Formula; Symmetry; Case; Theory; Remark; Result; experiment
cubic BaCl2; -; -; DFT (r2SCAN); -; r2SCAN electronic dielectric constant 2.78; -
NaNiO2; No. 15; -; hybrid DFT (HSE06); -; "calculated direct gap Eg^dir 2.20 eV; ρ 4.87 g/cm^3"; NaNiO2 (monoclinic low-temperature form, C2/m): density 4.72 g/cm³
K2CrF6; No. 139; -; r2SCAN+rVV10; the magnetic order is undecided; "maximum local magnetic moment 1.59 Bohr magnetons; net magnetization 0.18 T; energy by which FM order is favored over the best competing order 1 meV per magnetic atom"; -
Li3Hg; No. 91; -; DFT (r2SCAN); -; formation energy from the elements -0.24 eV per atom; -
ScTi3B4N2; No. 166; -; DFT-PBE; -; "shear modulus μ 218.5 GPa; E 506 GPa"; -
černýite (Cu2CdSnS4); -; -; r2SCAN+rVV10; -; total magnetic moment per atom 0.00 μB/atom; -
CuCd2(PO4)2; P-1; -; DFT (r2SCAN); -; "ρ 4.83 g/cm^3; energy relative to competing phases -20 meV/atom; E_coh 4.67 eV per atom"; -
ScMgSn; No. 139; -; DFT (r2SCAN); -; "ρ 4.54 g/cm^3; energy relative to competing phases -25 meV/atom; E_coh 3.53 eV per atom; density of states at the Fermi level 0.32 per eV per atom"; -
CeMn2Ge2N; No. 123; -; the learned potential PET-OMATPES, at its own relaxed structure and not DFT's; -; "volume V from ML-potential-only geometry optimization 15.82 Å3/atom; formation energy ΔEf predicted by a machine-learned interatomic potential (MLIP) for its own relaxed structure -0.706 eV per atom; energy above hull after MLIP-only relaxation 48 meV/atom"; -
Mn4NiIr3; No. 123; -; DFT (r2SCAN); -; calculated energy band gap 0.00 eV; -
KF3; No. 166; -; r2SCAN+rVV10; -; total magnetic moment per atom 0.00 μB/atom; -
CsClO4; P-3m1; -; DFT (r2SCAN); -; volume per atom 19.7 Å3/atom; CsClO4 (F-43m): volume 21.01 Å³/atom (diffraction)
HoNiBi; F-43m; -; DFT-PBE; -; "ρ 10.64 g/cm^3; energy relative to competing phases -81 meV/atom"; -
CaPt; No. 63; no spin; DFT (r2SCAN); -; K0 66 GPa; -
Ti2Rh6B; No. 225; -; DFT-PBE; -; volume per atom 13.6 Å3/atom; -
ZrCuGe; No. 62; -; DFT (r2SCAN); -; K0 146 GPa; -
Cs2SbBrCl6; Fm-3m; -; hybrid DFT (HSE06); -; calculated energy band gap 1.03 eV; -
Ni3Fe2TiO8; No. 166; -; DFT (r2SCAN); -; volume per atom 10.2 Å3/atom; -
MnU2O2Te2; P-4m2; element: Mn; PET-OMat, harmonic (on a structure that the potential relaxed and DFT didn't); -; "minimum optical mode frequency at Γ from a machine-learning force field (MLFF, imaginary modes negative) 62 cm⁻¹; highest Γ-point phonon frequency without LO-TO splitting (machine-learning potential) 392 cm⁻¹"; -
NaMoSi2O6; No. 15; -; hybrid DFT (HSE06); -; "maximum local magnetic moment 1.60 Bohr magnetons; net magnetization 0.00 T"; -
Cr3BO6; Pnma; -; r2SCAN+U; -; "maximum local magnetic moment 2.34 Bohr magnetons; net magnetization 0.00 T; energy by which FM order is favored over the best competing order -21 meV per magnetic atom"; -
Cs2AgI7; I4/mmm; -; DFT-PBEsol; -; total magnetic moment per atom 0.00 μB/atom; -
TaC; No. 194; -; DFT (r2SCAN); -; "ρ 13.68 g/cm^3; E_coh 8.13 eV per atom; density of states at the Fermi level 0.338 per eV per atom"; TaC (NaCl type, Fm-3m): density 14.5 g/cm³ (X-ray density), cohesive energy 8.49 eV per atom
ScFe2Si2; No. 139; -; DFT (r2SCAN); -; "shear modulus μ 62 GPa; E 162 GPa"; -